Calculated properties

formula & space group & case & functional & remark & result & experiment \\
\hline
Sc₂AlN (scandium aluminum nitride) & P6₃/mmc, no. 194 & - & DFT-PBEsol & - & formation energy from the elements -1.2 eV atom⁻¹ & - \\
dihafnium nitride & P3̄m1, no. 164 & (112̄0) facet, 14.4 Å thin film & r2SCAN+SOC & - & electronic density of states near the Fermi level (within about 0.2 eV) 0.618 states/eV per atom & - \\
La₃FeAl₃Si₂ (lanthanum iron aluminum silicide) & P6̄2m, no. 189 & (101̄0) facet, 6.1 Å thin film & PBEsol+SOC & - & WF 2.9 eV & - \\
silicon dioxide & C2, no. 5 & Sb(Si) (site 4 of 4), Sb doping level: 25% & DD-RSH-CAM & - & computed energy of the lowest unoccupied state relative to the highest occupied state 5.258 eV; total spin moment m_s of the cell 1 Bohr magnetons; largest atomic spin magnetic moment 0.263 Bohr magnetons & - \\
vanadium diselenide & Cmce, no. 64 & two-dimensional (2D) nanosheet, N = 2 layers & HSE06+D3(BJ) & doubtful & computed bandgap energy 0.7 eV & - \\
Sc-Hf-Zn compound ScHfZn₂ & Fm3̄m, no. 225 & (110) facet, 9.3 Å thin film & r2SCAN+SOC & - & computed bandgap energy 0.0 eV & - \\
Cd₆SeTe₅ & P1, no. 1 & neutral Oᵢ, pure-element reservoirs, 24-atom supercell & r2SCAN+D3(BJ) & - & formation energy E_f -0.2 eV & - \\
lithia & - & film with its surfaces parallel to the (311) planes, ~14 Å thick, outermost Li replaced by Na & HSEsol & - & computed bandgap energy 2.5 eV & - \\
CaPbO3 & Pnma & - & HISS & - & computed bandgap energy 2.2 eV & - \\
Hf4Co7Ge6 & Im-3m & - & r2SCAN+SOC & - & electronic density of states near the Fermi level (within about 0.4 eV) 0.484 states/eV per atom & - \\
ZnMg₃Hg₂Be₆Te₁₂ & Cm, no. 8 & - & DFT-HSE06 & - & mean atomic volume 28 Å³/atom & - \\
USbSe & P4/nmm & - & PBEsol+SOC & - & magnetic moment per atom 0.7 Bohr magnetons per atom & saturation moment per atom = 0.56 μB (5 K, spontaneous moment from easy-axis magnetisation) \\